Calculated properties

## CoInSi (space group P21/m, No. 11), under biaxial strain of +1% in the (010) plane
DFT-HSE06 results
average volume per atom: 15.4 Å³/atom

## Ti2MoZr6N3 (space group C2/m, No. 12)
DFT-r2SCAN results
average volume per atom: 16.9 Å³/atom

## Pb3SnO6 (space group R-3), at 6 GPa
DFT-PBEsol results
average volume per atom: 13.7 Å³/atom

## Mg4RhPd2Au (space group R-3m, No. 166), +2% axial strain in the [0001] direction
DFT-r2SCAN results
average volume per atom: 16.0 Å³/atom

## LaGeN2F (space group Cmcm, No. 63), -1.6% axial strain in the [100] direction
DFT-HSE06 results
average volume per atom: 15.6 Å³/atom

## BaPt2Zn2 (space group I4/mmm, No. 139)
PET-OMAD-S (machine-learned potential) results
average volume per atom: 20.3 Å³/atom

## Ba3Mg3SbAs2H3 (space group R3)
DFT-r2SCAN results
average volume per atom: 23.7 Å³/atom

## GaAlB3N5 (space group R3m, No. 160)
SevenNet-l3i5 (machine-learned potential) results
average volume per atom: 7.9 Å³/atom

## BaSrF2 (space group R-3m, No. 166), under biaxial strain of -1.5% in the (0001) plane
DFT-PBEsol results
average volume per atom: 26.9 Å³/atom

## CaF2-type NiSi2, under biaxial strain of -2.25% in the (110) plane
optB86b-vdW results
average volume per atom: 13.1 Å³/atom
experimental value: unstrained NiSi2 (Fm-3m): volume = 13.17 Å³/atom (diffraction)

## TeSe2 (space group C2, No. 5), -3% axial strain in the [010] direction
PET-OMat-S+D3(BJ) (machine-learned potential) results
remark: doubtful: it relaxed to a cell whose proportions differ from the given one's by over 8%
average volume per atom: 26.6 Å³/atom

## SrMgAl4 (space group P6/mmm, No. 191)
MS1 results
average volume per atom: 22.6 Å³/atom

## Li2PtAl (space group F-43m, No. 216)
r2SCAN+SOC results
average volume per atom: 13.5 Å³/atom
experimental value: volume = 13.47 Å³/atom (diffraction)

## HfRu2Ga (space group P4/mmm, No. 123)
PET-OMat-S (machine-learned potential) results
average volume per atom: 15.4 Å³/atom

## GaAlN2 (space group P4/nmm, No. 129), pressure: 4 GPa
rVV10 results
average volume per atom: 9.1 Å³/atom

## ZnHgS2 (space group P-4m2)
DFT-PBEsol results
average volume per atom: 22.2 Å³/atom

## IrN2 (space group P21/c, No. 14)
r2SCAN+D3(BJ)-ATM results
average volume per atom: 9.1 Å³/atom

## KLaS2 (space group R-3m, No. 166), -3% axial strain in the [1-100] direction
DFT-PBEsol results
average volume per atom: 27.8 Å³/atom
experimental value: unstrained KLaS2 (R-3m): volume = 28.79 Å³/atom (300 K, diffraction)

## Ge2Sn4SiC (space group Amm2, No. 38), -1.6% axial strain in the [100] direction
r2SCAN+D3(BJ)-ATM results
average volume per atom: 24.6 Å³/atom

## Pb3STeSe (space group Cmcm, No. 63)
optB86b-vdW results
average volume per atom: 30.0 Å³/atom

## TaRe2MoP4 (space group P3m1, No. 156)
PET-OMAD-S (machine-learned potential) results
average volume per atom: 14.3 Å³/atom

## LaCoP (space group I41md, No. 109), under biaxial strain of +1.6% in the (001) plane
DFT-PBEsol results
average volume per atom: 18.5 Å³/atom

## Si2CN4 (space group Aea2), +0.5% biaxial strain in the (001) plane
r2SCAN+D4 results
average volume per atom: 13.2 Å³/atom

## InAlPb2 (space group P4/mmm, No. 123)
PET-MAD-S 1.6 (machine-learned potential) results
average volume per atom: 27.3 Å³/atom

## TaNb2C2 (space group C2/m, No. 12)
DFT-HSE06 results
average volume per atom: 12.7 Å³/atom

## chalcopyrite-type ZnGeP2, under biaxial strain of -0.5% in the (001) plane
SCAN results
average volume per atom: 19.7 Å³/atom
experimental value: unstrained ZnGeP2 (I-42d): volume = 20.05 Å³/atom (diffraction)

## YCuSnSe2S (space group Cc, No. 9), under biaxial strain of -1.2% in the (100) plane
SevenNet-l3i5 (machine-learned potential) results
average volume per atom: 23.6 Å³/atom

## La3Y3Li3Mg2Al (space group Imm2, No. 44)
HSEsol results
average volume per atom: 27.5 Å³/atom

## SnO (space group Fm-3m, No. 225)
DFT-PBEsol results
average volume per atom: 16.0 Å³/atom
experimental value: SnO (P4/nmm): volume = 18.13 Å³/atom (296 K, diffraction)

## ZrVGe (space group I4/mmm)
HISS results
average volume per atom: 16.6 Å³/atom

## ScCu2GaO4 (space group P-3m1, No. 164)
PET-OMat-S (machine-learned potential) results
average volume per atom: 12.3 Å³/atom

## LuSb2O4Cl (space group P4/mmm, No. 123)
PET-OMat-S+D3(BJ) (machine-learned potential) results
average volume per atom: 15.0 Å³/atom